First-principles data

LDA run on Ni5Al3 [Cmmm, No. 65], -1% equibiaxial strain in (100) finished: mean atomic volume = 10.9 Å^3/atom
LDA run on Rb2ZnO2 [Ibam, No. 72] finished: mean atomic volume = 17.8 Å^3/atom; vs experimental value: Rb2ZnO2 (P21/c): volume = 21.15 Å³/atom (diffraction)